chalcopyrite ZnSiAs2, -2% biaxial strain in the (100) plane
functional: HSE06@PBE
calculated energy band gap: 1.56 eV
observed: unstrained ZnSiAs2 (I-42d): band gap = 1.7 eV

WC-type TaN
functional: optB88-vdW
cell volume per atom: 10.9 Å³ per atom
observed: volume = 10.78 Å³/atom (diffraction)

beta-Si3N4 (P63/m), +1.5% biaxial strain in the (0001) plane, other dimensions held
functional: PBE
electron effective mass m*: 0.74 m0
observed: Si3N4 (amorphous): electron mass = 0.5 m_e (film, approximate value)

CsLiTa2O6 (P4/mmm)
functional: PBEsol
remark: doubtful
hole effective mass (harmonic mean over directions): 0.980 m0

zinc-blende TiC (F-43m)
functional: HSE06
calculated energy band gap: 1.18 eV

LaGaO3 (P63/mmc), at 3 GPa
functional: PET-OMat-S+D3(BJ) (machine-learned potential)
cell volume per atom: 13.9 Å³ per atom
observed: LaGaO3 (Pnma) at ambient pressure: volume = 11.74 Å³/atom (diffraction)

WMoSe4 (P-6m2)
functional: PBE+D3(BJ)
cell volume per atom: 19.8 Å³ per atom

high quartz (SiO2)
functional: B3LYP
calculated lowest direct bandgap: 7.764 eV
observed: SiO2 (P42/mnm): optical gap = 8.75 eV (single crystal, 290 K, optical absorption threshold)

AlB7P8 (Imm2)
functional: PBE+D3(BJ)
calculated energy band gap: 0.50 eV

NbMoS2Se2 (P3m1), +0.8% biaxial strain in the (0001) plane
functional: PBE+D3(BJ)
calculated energy band gap: 0.00 eV

PtNiGeSi (P21/m), +4.5% shear strain between [001] and [010]
functional: optB88-vdW
calculated energy band gap: 0.00 eV

TiWN (P3m1)
functional: PBEsol
frequency of the lowest Γ-point optical mode (negative values denote imaginary frequencies): 179.1 cm-1

In2CuSn3 (P6_3/mmc)
functional: MACE-MPA-0 (machine-learned potential)
Voigt–Reuss–Hill shear modulus: 11.02 GPa
modulus of elasticity (Hill average): 30.44 GPa
C11: 57.31 GPa
C12: 36.86 GPa
C13: 36.58 GPa
C33: 50.59 GPa

NaLiS2 (P6_3/mmc)
functional: PET-OMat-S (machine-learned potential)
remark: without LO-TO splitting
highest Γ-point phonon frequency: 405 cm-1

Sc2InN3 (I4/mmm), -0.75% uniaxial strain along [001]
functional: PBE
remark: without LO-TO splitting
highest Γ-point phonon frequency: 568 cm-1

TiSi2O6 (C2/c)
functional: GLLB-SC
remark: doubtful
hole effective mass (harmonic mean over directions): 2.351 m0